First-principles data

crystal & space group & case & observed & theory & remark & calculated band gap [eV] \\
\hline
SnNiAg₂ & P4/nmm & +3% (110) biaxial strain & - & r2SCAN & - & 0.00 \\
ZrSnTe4 & - & sheet, +2.4% uniaxial strain along a shortest lattice vector, other dimensions held & - & PBE & - & 0.00 \\
SbTaSe₄ & P6̄m2 & -3% (0001) biaxial strain & - & MS2 & - & 0.00 \\
Pt₄Ni₄Ge₃V₅ & Pm & - & - & PBEsol & - & 0.00 \\
PtNi3Si4 & Cmc21 & +1.6% uniaxial strain along [010], other dimensions held & - & PBE & - & 0.00 \\
SnGeTe4 & Cmmm & - & - & r2SCAN & - & 0.00 \\
SnZrS₂Se₂ & - & two-dimensional crystal, strained -1% along both in-plane axes & - & PBEsol & - & 0.00 \\
ordered Hf₀.₂₅Ti₀.₇₅O₂ & Cm & - & - & GFN1-xTB (tight binding) & - & 1.98 \\
GaCuTe₂ & I4₁/amd & - & GaCuTe2 (chalcopyrite, I-42d): band gap = 1.2 eV (300 K) & HSE06 & - & 0.00 \\
Sn₃HfO₆ & P4/mmm & under 6 GPa pressure & - & HSE06@PBE & - & 2.80 \\
Ga₆Te₃SeS₂ & - & two-dimensional crystal & - & r2SCAN & - & 1.93 \\
NbSeS & P-6m2 & - & - & HSE03 & - & 0.00 \\
Al3PAs2 & P3m1 & +1% biaxial strain in the (0001) plane, other dimensions held & - & PBE0 & - & 2.86 \\
Ta2Nb3VN6 & P3m1 & +1% uniaxial strain along [1-100] & - & PBEsol & - & 0.00 \\
ZnTe & P6₃mc & - & ZnTe (sphalerite, F-43m): band gap = 2.25 eV (at Γ) & TPSS & - & 1.59 \\
TlZr₃ & Pm3̄n & - & band gap = 0 eV (A15, a metal, no gap) & r2SCAN & - & 0.00 \\
MgZn2Te3 & P3m1 & at 2 GPa & - & r2SCAN & - & 1.95 \\
PbTi₃ & P6₃/mmc & fixed Ti₃Sn cell & - & PBEsol & - & 0.00 \\
GaTe & - & sheet, +2.4% biaxial strain in its plane & - & HSE06 & doubtful: the step to a band edge, which was taken from another method's bands, may not hold here & 1.79 \\
SnGe₅Se₂Te₄ & Cm & uniaxial strain ε = +1% along [001] & - & HSE06@PBE & - & 0.70 \\
NaSb2NbO6 & P4mm & at 1 GPa & - & HSE06@PBE & - & 1.61 \\
Mg₂SrAs₂ & P3̄m1 & - & - & LDA & - & 1.17 \\
cubic TiSrO₃ & Pm3̄m & uniaxial strain ε = +0.5% along [111] & unstrained TiSrO3 (Pm-3m): band gap = 3.2 eV (powder, photoelectrochemical photocurrent spectrum) & HSE06 & - & 3.40 \\
Sn₂PbO₃ & P2₁/m & - & - & HSE06@PBE & - & 0.70 \\